Computed values

CoCu11 (space group C2/m), +1.5% biaxial strain in the (010) plane by GGA-PBEsol -> magnetic moment 0.10 μB per atom
TaWRh4Ni2 (space group C2, monoclinic) by r²SCAN -> cell volume per atom 13.5 Å^3/atom
HfSiO4 (space group Cmmm) by GW (G0W0 from PBE) -> calculated lowest direct band-gap energy E_dir 3.763 eV
TiRu5Al4 (space group P4/mmm, tetragonal), external pressure of 10 GPa by r²SCAN -> lattice constant a 2.969 Å, cell length c 14.73 Å, crystal density 8.456 g/cm³, mean NN distance 2.560 Å, shortest Ti–neighbor distance in the first coordination shell 2.585 Å, distance from Ti to its farthest first-shell neighbor 2.585 Å
Nb3VSe8 (space group P-6m2, hexagonal) by r²SCAN+rVV10 -> ΔEf -0.96 eV per atom
IrZn7 (space group Fm-3m, cubic) by SevenNet-l3i5 (machine-learned potential) -> B0 106 GPa
MgZn4S3Se2 (space group Imm2) by r²SCAN -> ΔEf -1.05 eV per atom
In5Sn2 (space group C2/m, monoclinic) by GGA-PBEsol -> ΔEf 0.00 eV per atom
Mn7Pd9 (space group I4/mmm, tetragonal), +2.4% (110) biaxial strain by r²SCAN (remark: not the ground state) -> DOS within ~0.4 eV of EF 0.323 states/eV per atom, spin polarisation near the Fermi level -19.77 %, maximum spin magnetic moment on a single atom 4.159 μ_B
C4H12Ag2N4O8Pt (space group P21/c, monoclinic), external pressure of 2 GPa by rVV10 -> cell volume per atom 9.5 Å^3/atom [experiment: C4H12Ag2N4O8Pt (P21/c) at ambient pressure: volume = 10.39 Å³/atom (120 K, diffraction)]
TiZnAl (space group P63/mmc, hexagonal), ε_[1-100] = -1%, uniaxial by DFT-LDA -> total energy per atom referenced to zero strain 1.083 meV per atom, uniaxial stress (tension positive) -2.219 GPa
In2Se3S2 (space group Cm, monoclinic) by rev-vdW-DF2 -> calculated band gap Eg 0.68 eV
Zr3Mn2Cu (space group Cmmm) by r²SCAN -> cell volume per atom 16.4 Å^3/atom
Sc2Hg3Sb4 (space group P-43m, cubic), ε_[110] = +1.2%, uniaxial by GGA-PBEsol -> direction-averaged hole mass mh (harmonic mean) 0.110 m₀, total energy per atom referenced to zero strain 0.367 meV per atom, uniaxial stress (tension positive) 0.328 GPa
Ba2TaTiO6 (space group P4/mmm) by GGA-PBEsol -> cell volume per atom 13.1 Å^3/atom
MnNiF6 (space group R-3) by vdW-DF2 -> calculated band gap Eg 1.21 eV
NbMoS4 (space group R3m, rhombohedral) by optB88-vdW -> DOS within ~0.2 eV of EF 0.462 states/eV per atom
BaCa2Sn (space group Cmcm, orthorhombic), +1.6% (001) biaxial strain by AM05 -> cell volume per atom 39.0 Å^3/atom
MoFeIr2 (space group Pmmm, orthorhombic) by rSCAN (remark: not the ground state) -> magnetic moment 0.69 μB per atom
K2PtCl6-type Rb2MoBr6 by HSE -> calculated band gap Eg 0.00 eV
K2TiWN4 (space group I-4, tetragonal) by WC -> direction-averaged hole mass mh (harmonic mean) 0.864 m₀
L12 Ni3Sn, ε_[001] = +2.4%, uniaxial by PET-OMat-S (machine-learned potential) -> total energy per atom referenced to zero strain 3.440 meV per atom, uniaxial stress (tension positive) 3.622 GPa
ilmenite-type MgGeO3 by r²SCAN+D3(BJ) -> calculated band gap Eg 4.89 eV [experiment: MgGeO3 (Pbca): optical gap = 5.68 eV (polycrystal, 295 K, diffuse reflectance)]
Pt5Au (space group Cmmm) by LAK -> ΔEf 0.04 eV per atom